Calculated properties

1. Ga2AlN3 [Imm2]: PET-OMat-S (machine-learned potential) volume 11.4 Å³ per atom
2. AlSc$_{2}$N$_{3}$ [P$\bar{3}$m1], under uniaxial strain of +1.2% in the [0001] direction: DFT-PBE volume 10.6 Å³ per atom
3. TiAl$_{2}$SrO$_{6}$ [R32], P = 6 GPa: vdW-DF volume 10.3 Å³ per atom
4. Ni$_{6}$Si$_{2}$Ge [P$\bar{6}$], P = 20 GPa: SevenNet-l3i5 (machine-learned potential) volume 10.5 Å³ per atom
5. TaGe [P6$_{3}$/mmc]: optB88-vdW volume 22.1 Å³ per atom
6. SnSi$_{2}$ [I$\bar{4}$m2]: MACE-MPA-0 (machine-learned potential) volume 25.0 Å³ per atom
7. Sb$_{5}$GaN$_{4}$As$_{2}$ [P31m]: SevenNet-0 (machine-learned potential) volume 21.5 Å³ per atom
8. Cd3S2Se [P3m1]: DFT-PBEsol volume 25.9 Å³ per atom
9. CuO [P4$_{2}$/mmc]: PBE+D4 volume 11.1 Å³ per atom [experimental value: CuO (C2/c): volume = 10.13 Å³/atom (diffraction)]
10. TiNaS$_{2}$ [R$\bar{3}$m]: MACE-MPA-0 (machine-learned potential) volume 18.3 Å³ per atom [experimental value: volume = 17.87 Å³/atom (diffraction)]
11. NbSiC$_{2}$ [P$\bar{4}$m2]: DFT-PBEsol volume 12.2 Å³ per atom
12. ordered In$_{0.625}$Al$_{0.375}$N [P1]: DFT-PBEsol volume 13.4 Å³ per atom
13. InBi$_{3}$Se$_{3}$Te$_{3}$ [R3m]: PBE+D3(BJ) volume 30.0 Å³ per atom
14. NaSb [P4/mmm]: DFT-PBEsol volume 25.2 Å³ per atom [experimental value: NaSb (P21/c): volume = 29.80 Å³/atom (diffraction)]
15. cubic perovskite NbSrO$_{3}$ [Pm$\bar{3}$m]: DFT (LDA) volume 12.8 Å³ per atom [experimental value: NbSrO3 (Pnma): volume = 13.07 Å³/atom (diffraction)]
16. MoCaSr$_{2}$O$_{6}$ [Fm$\bar{3}$m]: DFT-PBE volume 14.4 Å³ per atom [experimental value: MoCaSr2O6 (P21/c): volume = 13.79 Å³/atom (diffraction)]
17. rock-salt HfC [Fm-3m]: PW91 volume 12.6 Å³ per atom
18. Al$_{8}$CuRuMo$_{2}$ [Pmm2], biaxially strained by -2% in the (001) plane: PET-OMAD-S (machine-learned potential) volume 17.0 Å³ per atom
19. NiAs-type MnSe, biaxially strained by -1% in the (0001) plane: DFT-PBE volume 18.8 Å³ per atom [experimental value: unstrained MnSe (P63mc): volume = 24.70 Å³/atom (diffraction)]
20. rhombohedral In2AlGaO6 [R-3, rhombohedral], pressurized to 15 GPa: DFT-PBE volume 10.0 Å³ per atom
21. Pb2AlBiO6 [Fm-3m], at 8 GPa: SevenNet-l3i5 (machine-learned potential) volume 12.7 Å³ per atom
22. B$_{4}$NPAs$_{2}$ [Pmm2], P = 6 GPa: PBE+D3(BJ) volume 12.7 Å³ per atom
23. NbTi$_{4}$N$_{5}$ [R$\bar{3}$m], under uniaxial strain of +0.8% in the [0001] direction: PET-OMat-S (machine-learned potential) volume 9.9 Å³ per atom
24. Ge3SiO8 [R-3], -1% biaxial strain in the (10-10) plane: rigid-ion Morse (force field) volume 8.6 Å³ per atom
25. Ge2HfSiN4O2 [P1]: PET-OMAD-S (machine-learned potential) volume 14.7 Å³ per atom
26. hcp Mg [P6$_{3}$/mmc], P = 6 GPa: DFT-PBE volume 20.1 Å³ per atom [experimental value: Mg (P63/mmc) at ambient pressure: volume = 23.24 Å³/atom (diffraction)]
27. GeTe [P63mc]: r²SCAN+rVV10 volume 33.5 Å³ per atom [experimental value: GeTe (Fm-3m): volume = 26.81 Å³/atom (diffraction)]
28. CdSnGe2O7 [C2]: MACE-MPA-0 (machine-learned potential) volume 13.4 Å³ per atom
29. Ti$_{2}$CoP$_{2}$Cl$_{2}$ [Cm]: DFT-PBEsol volume 16.9 Å³ per atom
30. CoPd$_{5}$Si$_{2}$Ge [Pm]: MACE-MPA-0 (machine-learned potential) volume 14.2 Å³ per atom
31. Au$_{3}$Ni$_{5}$ [I4/mmm], biaxially strained by -2% in the (110) plane: SevenNet-0 (machine-learned potential) volume 13.6 Å³ per atom
32. VNbSe4 [Cmmm]: CHGNet 0.3.0 (machine-learned potential) volume 22.5 Å³ per atom